First-principles data

Hg3BeSe4 (mercury beryllium selenide) (I-42m, no. 121)
functional: G0W0 with spin-orbit coupling
calculated band gap: 0.65 eV

CsNO3 (Pmmn, no. 59)
functional: strained cells' stresses (r2SCAN+rVV10)
longitudinal modulus CL as entered in AMSET: 41 GPa

orthorhombic InS (Pnnm)
functional: AMSET without the carriers' screening of phonons (r2SCAN's bands fitted to HSE06's, with spin-orbit coupling)
electron mobility at 600 K (AMSET): 41 cm2/V·s
n-type PF_max at 600 K calculated with AMSET: 7.0 μW/(cm K²)
AMSET-predicted Seebeck coefficient α at 600 K for 10¹⁹ cm⁻³ electron doping: -289 μV/K
peak n-type ZT at 600 K with an assumed lattice thermal conductivity: 0.33
second-best-axis μn at 600 K computed with AMSET: 28 cm2/V·s
intrinsic electron–polar-phonon scattering rate at 600 K: 126.2 per ps

Hf3SiO8 (P-43m)
functional: DFT-HSE06
calculated direct gap Eg^dir: 6.08 eV
volumetric mass density: 9.21 g/cc
ΔE vs. competing phases: 76 meV per atom

Sr3Ag4Ga4 intermetallic (Immm, no. 71), (101) slab
functional: DFT-r2SCAN
workfunction: 2.83 eV

TcSi (technetium silicide) (P213, no. 198), (111) slab
functional: DFT-r2SCAN
surface formation energy: 2.47 J m⁻²

Cu (Fm-3m, no. 225), gap: HSE06, wavelength: 193, period: 100, width: 30, height: 150
functional: PBEsol, with independent particles
optical constant n of the film at a wavelength of 193 nm: 1.11
k (film, λ = 193 nm): 1.59

LaPt2B (lanthanum platinum boride) (P6222, no. 180)
functional: DFT-r2SCAN
cell volume per atom: 17.8 A^3/atom
measured: volume 17.38 Å³/atom (diffraction)

C14 TiZn2 (P63/mmc, no. 194)
functional: DFT-r2SCAN
shear modulus: 79 GPa
Young's modulus of elasticity: 194 GPa

Al2GeO5 (I41/amd, no. 141)
functional: DFT-HSE06
calculated direct gap Eg^dir: 5.78 eV

chalcopyrite CuGaTe2 (I-42d)
functional: DFT-HSE06
calculated direct gap Eg^dir: 1.33 eV
volumetric mass density: 5.83 g/cc
ΔE vs. competing phases: -73 meV per atom
measured: band gap 1.23 eV (chalcopyrite), density 5.99 g/cm³ (chalcopyrite)

Pd4ZnAl3 (R3)
functional: HSE06, intrinsic part, bands filled at 300 K
intrinsic spin Hall conductivity calculated with HSE06: 344 ħ/e S/cm
unconventional spin Hall conductivity (HSE06, spin polarisation along the spin flow): 157 ħ/e S/cm

Rb3DyNb2O8 (rubidium dysprosium niobium oxide) (P-3m1, no. 164)
functional: DFT-HSE06
remark: 4f levels left out
calculated direct gap Eg^dir: 6.03 eV

F2KNO (Pnma, no. 62)
functional: derived from the Bethe-Salpeter equation (on r2SCAN's bands, from G0W0's gap), with any spin-orbit correction
optical gap (first bright exciton, SOC-corrected): 3.58 eV

MgCdZn2S4 (magnesium cadmium zinc sulfide) (I-42m, no. 121)
functional: r2SCAN+rVV10
phonon thermal conductivity κph in the direction where it is highest, from the Boltzmann equation with r2SCAN at 300 K: 11.28 W/mK

Au2Ta4O11 (gold tantalum oxide) (Cc, no. 9)
functional: DFT-r2SCAN
calculated band gap: 1.95 eV

BaCa2O3 (barium calcium oxide) (P-3m1, no. 164)
functional: DFT-r2SCAN
electronic dielectric permittivity εel (r2SCAN meta-GGA): 3.77

AgBSe2 (I-42d, no. 122)
functional: r2SCANh
calculated band gap: 2.69 eV

Ta3AlC (tantalum aluminum carbide) (Pm-3m, no. 221)
functional: DFT-r2SCAN
cell volume per atom: 15.6 A^3/atom

La5V2O12 (lanthanum vanadium oxide) (C2, no. 5)
functional: Boltzmann equation in r2SCAN+U
relative contribution of phonon coherences to the lattice thermal conductivity at 300 K (BTE, r2SCAN+U): 22.00 %
mean relative phonon linewidth at 300 K (BTE, r2SCAN+U): 4.60 %

ErAgS2 (erbium silver sulfide) (I41md, no. 109)
functional: HSE06+D3
remark: 4f moments left out
net magnetic moment μ: 0.00 μB per atom

wurtzite ZnS (P63mc)
functional: strained cells' stresses (r2SCAN+rVV10)
longitudinal modulus CL as entered in AMSET: 127 GPa

SrLuCuS3 (strontium lutetium copper sulfide) (Cmcm, no. 63)
functional: r2SCAN+rVV10
cell volume per atom: 20.7 A^3/atom
measured: volume 21.15 Å³/atom (298 K, diffraction)

Sc3CoGe3 (scandium cobalt germanide) (C2/m, no. 12)
functional: DFT-r2SCAN
formation energy: -0.80 eV per atom

K2Ti2O5 (potassium titanium oxide) (C2/m, no. 12)
functional: DFT-HSE06
formation energy: -2.78 eV per atom

inverse spinel MgGa2O4 (Imma)
functional: r2SCAN+rVV10
cell volume per atom: 10.0 A^3/atom

Hg3CdTe4 (mercury cadmium telluride) (P-43m, no. 215), temperature: 300
functional: DFT-HSE06
remark: k-mesh untested
κL along the highest-κL direction (BTE, HSE06, 300 K): 1.10 W/mK
isotopically pure mean κL at 300 K (HSE06, BTE): 1.11 W/mK
aa component of the lattice thermal conductivity tensor at 300 K (phonon Boltzmann equation, DFT-HSE06): 1.10 W/mK
κ_lat along the b axis at 300 K from the phonon Boltzmann equation in HSE06: 1.10 W/mK
phonon thermal conductivity along c at 300 K from Boltzmann transport calculations with the HSE06 hybrid functional: 1.10 W/mK

LiPdBi2 (P-3m1)
functional: DFT-r2SCAN
volumetric mass density: 9.45 g/cc
ΔE vs. competing phases: 7 meV per atom
cohesive energy (E_coh): 2.92 eV per atom
total density of states (TDOS) at EF: 0.32 per eV per atom

Sr4GaSi3 (Pmm2)
functional: r2SCAN+rVV10
b-axis plasma frequency: 2.77 eV
ωp,c: 0.37 eV
largest plasma energy ħω_p along any direction: 2.77 eV

Ba5SrO6 (C2/m)
functional: DFT-r2SCAN
incompressibility: 78 GPa

Cr2MoO6 (chromium molybdenum oxide) (P42/mnm, no. 136)
functional: r2SCAN+U
maximum atomic magnetic moment μ_max: 2.36 μB
volume magnetization μ0M: 0.00 T
energy by which FM order is favored over the best competing order: -9 meV per magnetic atom

AgBTe2 (I-42d, no. 122)
functional: DFT-r2SCAN
volumetric mass density: 6.40 g/cc
ΔE vs. competing phases: 174 meV per atom
cohesive energy (E_coh): 3.25 eV per atom